Task: estimate the the study of doping limits (r2SCAN, against HSE06's band edges) result for Sc3GaO6 (Ia-3).
Answer: p-type Fermi level limit above Ev 0.93 eV and n-type doping limit below the CBM 0.21 eV

Q: What does r2SCAN+rVV10 give for CaZn (Pm-3m)?
A: The computed band gap is 0.00 eV.

Task: estimate the r2SCAN result for Hf5ZrN6 (C2/m).
Answer: D_calc 12.67 g cm⁻³, cohesive energy Ec 7.41 eV atom⁻¹ and D(EF) 0.302 per eV per atom

Task: estimate the r2SCAN+rVV10 result for beta′-As2Te3 (P21/m).
Answer: rigidity modulus 20 GPa and Young modulus 48 GPa

Task: estimate the r2SCAN, against HSE06's band edges result for a magnesium substitutional on gallium in CaGa2S4 (P21/c).
Answer: acceptor level position above Ev 0.89 eV, min(ET − EV, EC − ET) for the deepest defect level 0.89 eV, defect-related photoluminescence (PL) peak energy 1.81 eV and classical capture barrier 1.00 eV

Task: estimate the r2SCAN result for La9Ni5O19 (Imma).
Answer: V/N 13.2 Å³ per atom

Q: What does HSE06 give for Ag2CuSbS4 (I-4)?
A: The V/N is 22.8 Å³ per atom.

Task: estimate the HSE06+D3 result for ordered CdSe0.2S0.8 (Cmc21).
Answer: computed band gap 2.03 eV

Experimentally, Al2O3 (C2/m) has a density of 3.56 g/cm³ (θ, monoclinic). Experimentally, Al2O3 (phase not stated) has a cohesive energy of 730 kcal/mol, or 6.33 eV per atom.
Q: What does r2SCAN+rVV10 give for θ-Al2O3?
A: The D_calc is 3.64 g cm⁻³, the signed distance to the hull of all other phases (positive above) is 30 meV/atom and the cohesive energy Ec is 6.55 eV atom⁻¹.

Task: estimate the r2SCAN+rVV10 result for LaGdN2 (R-3m).
Answer: D_calc 7.99 g cm⁻³, signed distance to the hull of all other phases (positive above) 34 meV/atom and cohesive energy Ec 6.21 eV atom⁻¹

Task: estimate the r2SCAN result for Ni7Ge (041) (Cmmm).
Answer: ΔE_H* (r2SCAN) -0.67 eV

Q: What does r2SCAN give for CaGd2O4 (Pnma)?
A: The computed band gap is 3.83 eV.

When MgAl2O4 (cubic, Fd-3m) is measured, the Young's modulus is 271 GPa (293 K, polycrystal average from single-crystal data). When MgAl2O4 (spinel, Fd-3m) is measured, the shear modulus is 108.3 GPa (298 K).
Task: estimate the r2SCAN result for MgAl2O4 (Imma).
Answer: rigidity modulus 117 GPa and Young modulus 293 GPa

Task: estimate the the study of a defect (r2SCAN, along one configuration coordinate) result for a nitrogen substitutional on oxygen in ordered PbZr0.625Ti0.375O3 (Pm).
Answer: total Huang-Rhys (HR) factor of the defect centre 21.1 and room-temperature linewidth of the acceptor emission band 0.603 eV

Q: What does r2SCAN give for CoPd2Te2 (010) (Ibam)?
A: The ΔE_H* (r2SCAN) is 0.31 eV, the OOH adsorption energy (r2SCAN) is 4.447 eV and the ΔE(H*) − ΔE(OOH*) computed with r2SCAN is -4.13 eV.

Q: What does HSE06 give for Cu2BeSnSe4 (I-4)?
A: The computed smallest direct band-gap energy Eg,dir is 1.23 eV and the computed band gap including spin-orbit coupling is 1.14 eV.

Q: What does r2SCAN give for K2MgSnTe4 (I-42m)?
A: The rigidity modulus is 11 GPa and the Young modulus is 29 GPa.

Q: What does r2SCAN give for oxygen in an interstitial position in Ti3N2 (R-3c) (remark: with one N atom pushed out of its site)?
A: The ΔV_rel(O_i) is 2.0 Å³.

Q: What does r2SCAN give for Hf3Al2 (P4/mbm)?
A: The rigidity modulus is 86 GPa and the Young modulus is 208 GPa.

Task: estimate the r2SCAN result for Ti2Be2Ga (221) (P4/mbm).
Answer: surface energy per unit area 2.44 J m⁻²

Task: estimate the HSE06 result for YRhO3 (Pnma).
Answer: computed band gap 2.68 eV

In experiments on TbPS4 (I41/acd), the volume is 22.71 Å³/atom (diffraction).
Task: estimate the HSE06 result for TbPS4 (I41/acd).
Answer: V/N 23.1 Å³ per atom

Q: What does r2SCAN give for Sr4Ge3O10 (I4/mmm)?
A: The bulk modulus K is 162 GPa.

Task: estimate the r2SCAN result for Bi25AlO40 (P23) (spin polarization neglected).
Answer: D_calc 9.13 g cm⁻³ and cohesive energy Ec 3.97 eV atom⁻¹

Q: What does r2SCAN+U give for Sr2FeTaO6 (10-1) (P21/c)?
A: The surface energy per unit area is 1.37 J m⁻².

Task: estimate the r2SCAN result for Y2HfO5 (Cmcm).
Answer: rigidity modulus 51 GPa and Young modulus 139 GPa

Experimentally, Os (hcp, P63/mmc) has a work function of 5.93 eV.
Task: estimate the r2SCAN result for face-centered cubic Os (331).
Answer: vacuum work function 4.76 eV

Task: estimate the r2SCAN+rVV10 result for ordered Ag2Cd0.75Zn0.25SiTe2Se2 (C2).
Answer: V/N 27.5 Å³ per atom

Q: What does HSE06 give for Sr3Mn2O6 (I4/mmm)?
A: The computed band gap is 2.56 eV.

Task: estimate the r2SCAN result for FeNbTe3 (P21/m).
Answer: bulk modulus K 20 GPa

Q: What does r2SCAN give for Ti4Zn2O (001) (C2/m)?
A: The surface energy per unit area is 1.81 J m⁻².

Q: What does r2SCAN, against HSE06's band edges give for nitrogen in an interstitial position in Sc2Se3 (Fddd)?
A: The acceptor level position above Ev is 0.20 eV and the min(ET − EV, EC − ET) for the deepest defect level is 0.20 eV.